DFT results

Compound  Space group  System  Theory  Result  expt.
orthorhombic KAuSe  Cmcm, No. 63  -  DFT (PBE)  volume 32.4 Å³ per atom  volume = 29.27 Å³/atom (diffraction)
rhombohedral MgVS<sub>2</sub>  R-3m, No. 166  compare: mixture  BEEF-vdW against the same mixture  energy in BEEF-vdW above the mixture of its competing phases 84 meV per atom  -
Gd3Mg4Ag2  P-6  -  DFT (PBE)  volume 25.4 Å³ per atom  -
orthorhombic TaO<sub>2</sub>Cl (tantalum dioxychloride)  Cmcm, No. 63  -  Slack's formula on r²SCAN+rVV10's elastic constants  lattice thermal conductivity at 300 K by Slack's formula 3.9 W/(m K)  -